HSE06 hybrid DFT run on zavaritskite (bismuth oxide fluoride) finished: calculated minimum direct band gap = 4.52 eV, crystallographic density Dx = 9.29 g/cm³ [experimental value: band gap = 3.4 eV, density = 9.21 g/cm³ (zavaritskite, calculated from X-ray cell)]
HSE06 hybrid DFT run on NaLiSc2O4 (sodium lithium scandium oxide) [Imma, no. 74] finished: calculated minimum direct band gap = 5.39 eV
r2SCANh run on LiAl2NbO6 (lithium aluminum niobium oxide) [R3, no. 146] finished: calculated minimum direct band gap = 5.16 eV, crystallographic density Dx = 4.41 g/cm³, E_hull (compound itself excluded from the hull) = 70 meV/atom
HSE06 hybrid DFT run on Tl3SbSe3 [P213] finished: calculated minimum direct band gap = 1.69 eV
HSE06 hybrid DFT run on Ag2NO3 [I-42m] finished: calculated minimum direct band gap = 2.22 eV
HSE06 hybrid DFT run on NaMgBi [F-43m] finished: calculated minimum direct band gap = 0.55 eV
HSE06 hybrid DFT run on NaBa2CuO3 (sodium barium copper oxide) [P4/mmm, no. 123] finished: calculated minimum direct band gap = 3.63 eV
HSE06 hybrid DFT run on K2CuNbSe4 (potassium copper niobium selenide) [Fddd, no. 70] finished: calculated minimum direct band gap = 2.22 eV
r2SCAN+rVV10 run on MnRe2O8 [P-3m1] finished: calculated minimum direct band gap = 2.11 eV
r2SCAN+rVV10 run on NiMn2GeO6 [R3, no. 146] finished: calculated minimum direct band gap = 1.06 eV
r2SCANh run on Li5O(O2)F [P3m1, no. 156] finished: calculated minimum direct band gap = 4.79 eV, crystallographic density Dx = 2.15 g/cm³, E_hull (compound itself excluded from the hull) = 69 meV/atom
r2SCANh run on PoO2 [Pbcn], no spin finished: calculated minimum direct band gap = 3.49 eV, crystallographic density Dx = 8.55 g/cm³ [experimental value: PoO2 (Fm-3m): density = 8.96 g/cm³]
r2SCAN+rVV10 run on MnSb2O6 [P-31m] finished: calculated minimum direct band gap = 1.31 eV [experimental value: MnSb2O6 (P321): band gap = 1.78 eV (nanostructure, photoacoustic spectroscopy)]
HSE06 hybrid DFT run on CaPbLu2O5 [Cmcm] finished: calculated minimum direct band gap = 3.95 eV
HSE06 hybrid DFT run on SrGeO3 [Pm-3m] finished: calculated minimum direct band gap = 2.85 eV [experimental value: smallest direct gap = 3.5 eV (cubic perovskite)]
HSE06 hybrid DFT run on PmHO [R-3m, no. 166] (remark: 4f levels left out) finished: calculated minimum direct band gap = 4.74 eV